Computed values

formula & symmetry & system & method & remark & E$_{vac}$ − E$_{F}$ [eV] & measured \\
\hline
RuNiSi$_{2}$ (ruthenium nickel silicide) & P2$_{1}$ & (001) facet, 13.7 Å film & PBE & - & 4.35 & - \\
RuCuAl4 & R-3m & (11-20) surface, 6.1 Å film & PBEsol & - & 4.42 & - \\
rock-salt InN & Fm-3m & (001) surface, 11.8 Å film & LDA & - & 4.69 & - \\
CrTiHfN3 & Imm2 & (010) surface, 8.6 Å film & HSE03 & doubtful: this k-mesh is coarse for a metal & 2.61 & - \\
NaFeAs & P4/nmm & (100) surface, 7.9 Å film & r2SCAN & doubtful & 3.16 & NaFeAs (P4/nmm): work function = 2.45 eV (on the (001) face, by laser photoemission, on a cleaved crystal) \\
orthorhombic diiron nitride (001) & - & 4.7 Å film & PBEsol & - & 3.69 & - \\
WC-type MoN & P-6m2 & (11-20) surface, 8.6 Å film & r2SCAN & - & 4.36 & MoN (phase not stated): work function = 5.33 eV (capacitor top electrode material) \\
NbWS$_{4}$ (niobium tungsten sulfide) & - & P$_\text{S}$ center (next to 1 Nb and 2 W) in a sheet, 6.25% P & PBEsol & doubtful & 5.89 & - \\
petříčekite (copper diselenide) & - & (100) facet, 12.4 Å film & optB88-vdW & - & 5.17 & - \\
Pt-Ga compound Pt$_{2}$Ga$_{3}$ & P$\bar{3}$m1 & (0001) facet, 15.8 Å film & PBE & - & 4.41 & - \\
Ti2NbN3 & Immm & (010) surface, 8.6 Å film & PBE & - & 2.84 & - \\
S-phase MgCuAl$_{2}$ (001) & - & 10.6 Å film & PBEsol & - & 4.21 & - \\
Zr-Li compound ZrLi & P4/nmm & (100) facet, 6.0 Å film & LDA & - & 3.27 & - \\
rhodium (110) & - & 8.0 Å film & PBE & - & 4.16 & work function = 4.8 eV ((110) face) \\
calcium diantimonide & - & (010) film, about 9 Å thick, with La for the outermost Ca & PBEsol & - & 3.74 & - \\
InAl$_{2}$P$_{3}$ (indium aluminum phosphide) & P3m1 & sheet, 1 layer & PBEsol & doubtful & 5.49 & - \\
Co-Al compound CoAl$_{2}$ & - & (001) film, about 8 Å thick, with Ti for the outermost Al & PBE & - & 3.60 & - \\
V-Co-Cu-Al compound VCoCuAl & P4mm & (110) facet, 5.9 Å film & PBE & - & 4.58 & - \\
PtSn4 & Ccce & (110) surface, 8.5 Å film & PBE & - & 4.14 & PtSn4 (orthorhombic PtSn4, Ccce): work function = 4.7 eV (film, (010) face, photoemission secondary electron cut-off) \\
Cu-Al compound Cu$_{2}$Al$_{3}$ & - & (0001) film, about 10 Å thick, with Sn for the outermost Al & PBEsol & - & 4.25 & - \\
ZrSnSe$_{4}$ (zirconium tin selenide) & - & sheet & PBE & - & 5.96 & - \\
GaIn$_{2}$NAs$_{2}$ (100) & I$\bar{4}$m2 & 6.0 Å film & PBE & - & 4.54 & - \\
delta′-dititanium nitride (001) & - & 4.4 Å film & PBEsol & - & 3.37 & - \\
CrP & P63/mmc & (11-20) surface, 6.0 Å film & LDA & doubtful & 4.91 & - \\
vanadium digermanide (0001) & P6$_{2}$22 & 8.8 Å film & LDA & doubtful & 4.50 & - \\
Ge$_{2}$SiC (11$\bar{2}$0) & R3m & 8.8 Å film & r2SCAN & - & 4.59 & - \\
TlGaTeS & R3m & sheet, 2 layers & PBE+D3(BJ) & - & 4.56 & - \\
copper (311) & - & 14.0 Å film & rev-vdW-DF2 & - & 4.72 & work function = 4.42 eV ((311) face) \\
dicalcium nitride (11$\bar{2}$0) & R$\bar{3}$m & 5.3 Å film & LDA & - & 2.36 & Ca2N (R-3m): work function = 3.5 eV (photoemission) \\
scandium oxide & - & (0001) film, about 7 Å thick, with Se for the outermost O & PBE & - & 4.81 & - \\
C54 titanium digermanide (001) & Fddd & 4.4 Å film & PBEsol & - & 3.88 & - \\
dimanganese antimonide (100) & P4/nmm & 3.9 Å film & PBEsol & not the ground state & 4.24 & - \\